Calculated properties

According to MS2, molybdenum pentafluoride (MoF5) [#12] has a magnetic moment per atom of 0.00 μ_B/atom.

According to RPBE, w-aluminum nitride has a high-frequency dielectric constant of 4.57. In the lab, it shows an electronic permittivity of 4.6.

At the PBE+D3 level, NiYC2 [#38] shows a volume of 11.9 Å³ per atom.

According to GGA-PBE, gray As [R-3m] has a lattice parameter a of 3.807 Å and a lattice constant c of 10.869 Å. As measured, it has a = 3.76, c = 10.457 Å (78 K, diffraction).